Calculated properties

In experiments on CaS (Fm-3m), the volume is 23.03 Å³/atom (diffraction). We ran r2SCAN meta-GGA on B3 calcium sulfide and found that its cell volume per atom is 31 A^3/atom.

We ran r²SCAN+rVV10 on CaBi2Te4 (R-3m) and found that its cell volume per atom is 34 A^3/atom.